First-principles data

Calculations on Ga5AlAs6 (Cm) ((001) in-plane biaxial strain of +0.5%) with PBE (remark: doubtful: the gap is so narrow that the bands may be inverted) yield a reciprocal of the direction-averaged inverse hole effective mass of 0.064 m_e.

Calculations on NbW2MoS8 (P3m1) ((0001) in-plane biaxial strain of -0.8%) with PBE+D3(BJ) yield a strain energy of 2.149 meV/atom and a direction-averaged in-plane stress σip (positive for tension) of -2.307 GPa.

With PBE, we obtain for TiTa2NbN4 (R3m) (under 6 GPa pressure) a calculated energy band gap of 0.0 eV.

With PBE+U, we obtain for TaV2O6 (P42nm) a net magnetization of 0.3 Bohr magnetons per atom.

Calculations on a freestanding sheet of SbInSeTe2 with LDA yield an E_f of -0.2 eV per atom.

Calculations on SeCl4 (P2_12_12_1) with LDA yield a reciprocal of the direction-averaged inverse hole effective mass of 2.129 m_e.

With PET-OMAD-S (machine-learned potential), we obtain for ordered InP0.5As0.5 (P-4m2) a cell volume per atom of 27 Å³/atom.

With HSE06@PBE, we obtain for SiO2 (P6_222) ((0001) in-plane biaxial strain of +2%) a calculated energy band gap of 7.3 eV. Experimentally, unstrained SiO2 (hexagonal, P3121) has a band gap of 8.9 eV (direct).

With PBE, we obtain for h-BN-type MgO ((11-20) in-plane biaxial strain of -1.6%) a static εr of 7. Experimentally, unstrained MgO (periclase, Fm-3m) has a static permittivity of 9.8.

Calculations on Ti4CrFe2Ir (R3m) with PBE yield an E_f of -0.5 eV per atom.

With LAK, we obtain for ordered Ga0.5Al0.5P0.25Sb0.75 (R3m) (remark: doubtful: it includes the strain energy of another functional's geometry) an E_f of -0.3 eV per atom.

With PBE, we obtain for ordered Zr0.75Ti0.25N (P4/mmm) ((001) in-plane biaxial strain of -0.75%) a density of states N(E) averaged over approximately EF ± 0.2 eV of 0.380 states/eV per atom, a strain energy of 2.327 meV/atom and a direction-averaged in-plane stress σip (positive for tension) of -4.539 GPa.

With PBE, we obtain for MoRu2Al (Fm-3m) a calculated energy band gap of 0.0 eV.

With PBEsol, we obtain for MgCo2O3 (P3m1) (at 16 GPa) a net magnetization of 0.8 Bohr magnetons per atom.

Calculations on Cs2IrCl6 (Fm-3m) with WC yield a net magnetization of 0.1 Bohr magnetons per atom.

Calculations on ordered Ta0.5Nb0.5P (Imm2) ((001) in-plane biaxial strain of +1%) with PBE yield a cell volume per atom of 16 Å³/atom.

With PBEsol, we obtain for AuCoAs (P-62m) (at 7.5 GPa) a net magnetization of 0.3 Bohr magnetons per atom.

Calculations on MgGa5 (P-6m2) with PBEsol (remark: doubtful) yield a c-axis lattice parameter of 13.35 Å.

Calculations on HfGeO4 (P-4m2) with PBE (remark: doubtful) yield a reciprocal of the direction-averaged inverse hole effective mass of 1.720 m_e.

With PBEsol, we obtain for WMoO6 (Imma) (-0.5% biaxial strain in the (100) plane) a strain energy of 1.240 meV/atom and a direction-averaged in-plane stress σip (positive for tension) of -2.157 GPa.

With HSE06@PBE, we obtain for LaBiAl2O6 (I-42m) a calculated energy band gap of 3.9 eV.

With rSCAN, we obtain for WReS4 (P-6m2) (under 1 GPa pressure) a calculated energy band gap of 0.0 eV.

Calculations on B2 MnZn (Pm-3m) with PBE (remark: not the ground state) yield a largest on-site spin moment of 2.955 μB, a directionally averaged bare plasma frequency of 4.097 eV and a ρ0λ averaged over transport directions of 13.93 10⁻¹⁶ Ω m². When Mn0.50Zn0.50 (alloy, β1, CsCl type, Pm-3m) is measured, the ordered moment is 3.4 μB (for Mn, canted, total Mn moment, neutron diffraction).

Calculations on Cu2CdSnO4 (P4mm) with MACE-MPA-0 (machine-learned potential) (remark: without LO-TO splitting) yield a maximum zone-center phonon frequency (no LO-TO splitting) of 488 cm-1.

With PBE, we obtain for ordered GeZr0.5Ti0.5O3 (I4mm) (remark: without LO-TO splitting) a maximum zone-center phonon frequency (no LO-TO splitting) of 840 cm-1.

Calculations on Mn6GaBi (P-6m2) (uniaxially strained by +1.6% along [0001], zero transverse strain) with PBE yield a mean NN distance of 2.548 Å, a shortest Mn–neighbor distance in the first coordination shell of 2.381 Å and a longest Mn–X distance (X = first-shell neighbor) of 3.037 Å.

Calculations on rock-salt HgTe (Fm-3m) with PBEsol yield a cell volume per atom of 27 Å³/atom. In the lab, HgTe (F-43m) shows a volume of 33.50 Å³/atom (diffraction).

Calculations on ordered Zr0.5Hf0.5N (P4/mmm) with PET-OMat-S (machine-learned potential) yield a K0 of 247 GPa.

With PET-OMAD-S (machine-learned potential), we obtain for hexagonal InN (+0.75% shear, axes [11-20] and [0001]) a strain energy of 0.123 meV/atom and a τ of 0.332 GPa.

With rVV10, we obtain for H4FeMnO4 (P2/m) (remark: not the ground state) a Mn-site bond length averaged over the 6 nearest neighbours of 2.205 Å.

With PBE+D3, we obtain for a freestanding sheet of SrPbPBr a calculated energy band gap of 1.3 eV.

Calculations on HfTaWC3 (C2/c) with revTPSS yield a density of states N(E) averaged over approximately EF ± 0.4 eV of 0.347 states/eV per atom.